First-principles data

Crystal; Symmetry; System; Method; Remark; Result; lab value
MoCoSi (molybdenum cobalt silicide); #216; -; DFT-PBE; -; "a-axis lattice constant 5.546 Å; calculated density 7.124 g/cc; mean nearest-neighbor separation 2.401 Å; minimum distance between any two atoms 2.401 Å"; -
ScAlB₂N₄; #156; -; DFT (LDA); -; "hole effective mass (harmonic mean over directions) 0.750 m₀; max. Γ phonon freq. (computed cell) 1162 cm⁻¹"; -
C₂As₂Te; #164; I substituting for Te (I_Te), on 1 of 7 sublattice sites; PBE+D3(BJ); doubtful; substitutional energy 0.6 eV; -
In₂GaAlN₄ (indium gallium aluminum nitride); #6; -; HSE06@PBE; -; computed band-gap energy 2.0 eV; -
Ca2NH; P-3m1; (11-20) surface, 5.3 Å film; PBEsol+D3; -; IP 2.6 eV; -
LuYO₃ (lutetium yttrium oxide); #156; Zr substituting for Lu (Zr_Lu), +1% (0001) epitaxial strain, dopant fraction 1/6; DFT-PBE; doubtful: it includes the strain energy of another functional's geometry; substitutional energy 2.2 eV; -
RuIr intermetallic; #187; (112̄0) facet, 8.1 Å thick; DFT-PBEsol; -; surface formation energy 3.8 J/m2; -
α-cristobalite GeO2; P41212; Al substituting for Ge, 1 in 8; DFT-PBE; -; "a-axis lattice constant 5.154 Å; length of lattice vector c 7.271 Å; average distance from the dopant site to its 4 nearest neighbors 1.770 Å; relative change in volume per atom 2.327 %"; -
TiSn₂S₆ (titanium tin sulfide); #12; -; GLLB-SC; -; average electron effective mass 0.78 m₀; -
ScGaAl₂O₆ (scandium gallium aluminum oxide); #146; -; DFT (LDA); -; E_f -3.3 eV atom⁻¹; -
HfTi₂ZrO₈ (hafnium titanium zirconium oxide); #38; -; DFT-PBEsol; doubtful: the cell and its end members may not have kept one structure; ΔE_mix vs. Amm2 Hf₃ZrO₈ and Amm2 Ti₃ZrO₈ 44.19 meV/atom; -
ScVSe₂Te₂; #187; Bi substituting for Se (Bi_Se), on 1 of 8 sublattice sites; PBE+D3(BJ); -; "density of states N(E) averaged over approximately EF ± 0.4 eV 0.722 states/eV per atom; spin polarization P close to the Fermi level -1.76 %; total spin moment per cell 2.544 μB; largest local magnetic moment (spin contribution) 0.993 μB"; -
InGaSeTe; P3m1; sheet, 1 layer; HSE06@PBE; -; computed lowest direct bandgap 2.412 eV; -
CaRh2O4; Fd-3m; F substituting for O, 6.25% F; DFT-PBE; -; "total spin moment per cell 1 μB; largest local magnetic moment (spin contribution) 0.241 μB"; -
SrAuSi3; I4mm; Ge substituting for Si (5-fold site), 1 in 15; DFT-PBEsol; -; density of states N(E) averaged over approximately EF ± 0.4 eV 0.270 states/eV per atom; -
CaMg₂Bi₂ intermetallic; #164; -; DFT-PBEsol; -; "a-axis lattice constant 4.735 Å; length of lattice vector c 7.592 Å"; a = 4.73, c = 7.68 Å (diffraction)